Simulation summary

With r2SCAN, we obtain for CuBF₅ (space group P2₁) a maximum local magnetic moment of 0.73 μB, a volume magnetization μ0M of 0.00 T and a min(E_non-FM) − EFM of -33.5 meV per magnetic atom. Calculations on BaGaSn (space group P3m1) with r2SCAN yield a cell volume per atom of 32.0 Å³/atom. With r2SCAN, we obtain for CuTlCs₂F₆ (space group Cmmm) a magnetization M of 0.00 μ_B/atom. Calculations on FeO (space group Fm-3m) with r2SCAN yield a formation enthalpy of -1.22 eV per atom. In experiments on it, the formation enthalpy is -272 kJ/mol (powder, tabulated thermochemical value). Calculations on Fe₂BaSb₂ (space group I4/mmm) with r2SCAN+rVV10 yield a maximum local magnetic moment of 3.02 μB, a volume magnetization μ0M of 0.00 T, a magnitude of the spin polarisation P at the Fermi energy of 0.0 % and a min(E_non-FM) − EFM of -216.9 meV per magnetic atom. With PBE, we obtain for TaCsSe₃ (space group P6₃mc) a cell volume per atom of 32.7 Å³/atom. With r2SCAN, we obtain for Zn₁₈Ta₅ (space group P4/mmm) (nonmagnetic calculation) a cell volume per atom of 15.0 Å³/atom. Calculations on Na₄GeO₅ (space group P-1) with r2SCAN yield a computed min. direct gap of 3.26 eV. With r2SCAN+rVV10, we obtain for BiNaCl₄ (space group I4₁/a) a computed electronic band gap of 3.79 eV. With r2SCAN, we obtain for Li2GaAlO4 (space group C2/m) a cell volume per atom of 8.4 Å³/atom. Calculations on RbW2I2Br5 (space group Fdd2) with r2SCAN+U yield a formation enthalpy of -0.78 eV per atom. With PBE0, we obtain for CoBa₂O₄ (space group P2₁/c) a computed electronic band gap of 3.90 eV. With r2SCAN+rVV10, we obtain for CsOH·4H2O (space group Amm2) a ρ_calc of 2.69 g/cc, an energy above the lowest-energy combination of other phases of 31 meV atom⁻¹ and a cohesive energy of the solid of 3.56 eV per atom. Calculations on Al₄V₂Y (space group I4/mmm) with r2SCAN yield a cell volume per atom of 16.7 Å³/atom. Calculations on SrCsCl₃ (space group Pnma) with HSE06 yield a computed electronic band gap of 6.65 eV. Calculations on Be₂BO₃Br (space group P3) with a learned potential, which relaxed it where DFT didn't yield an equilibrium volume predicted by a machine-learned interatomic potential of 13.89 Å³/atom, a ML-potential formation energy at its own relaxed geometry of -2.590 eV per atom and a distance to the convex hull for the structure optimised solely with a machine-learnt potential of 34 meV atom⁻¹. Calculations on Co₄KSe₄ (space group I4/mmm) with PBEsol+Gutzwiller yield a Gutzwiller mass enhancement m*/m of 1.34, an electronic specific heat coefficient per formula unit (Gutzwiller approximation) of 42.4 mJ/(mol K²) and a Gutzwiller rms local moment √⟨m_z²⟩ at the most magnetic site of 1.52 μB. With PBEsol+DMFT at 600 K with a fixed double counting, we obtain for CoMn₂Ge₂ (space group Pmma) (double counting: fixed, kelvin: 600) a share of the density of states projected onto magnetic ions at the poorer gap edge in dynamical mean-field theory (0 if there is no gap or a wide band sets it) of 0.0 %. Calculations on magnesite (MgCO₃) (space group R-3c) with HSE06 yield a computed min. direct gap of 7.77 eV and a ρ_calc of 3.00 g/cc. Experimentally, it has a density of 3.037 g/cm³ (magnesite). Calculations on Rb4CuAuCl8 (space group Cmmm) with HSE06 yield a computed electronic band gap of 0.83 eV. With PBEsol+DMFT at 600 K with a fixed double counting, we obtain for Co₂La₂GeSi (space group P4mm) (double counting: fixed, kelvin: 600) a share of the density of states projected onto magnetic ions at the poorer gap edge in dynamical mean-field theory (0 if there is no gap or a wide band sets it) of 0.0 %. With r2SCAN, we obtain for c-Zr₃N₄ a ρ_calc of 7.03 g/cc, an energy above the lowest-energy combination of other phases of 61 meV atom⁻¹ and a cohesive energy of the solid of 6.92 eV per atom. Measurements on it find a density of 7.15 g/cm³ (cubic (c-Zr3N4)). Calculations on SnMn₄Se₂ (space group I4/mmm) with HSE06 yield a computed min. direct gap of 1.26 eV. With LAK, we obtain for Ca₂SrP₂ (space group P-3m1) a formation enthalpy of -1.32 eV per atom.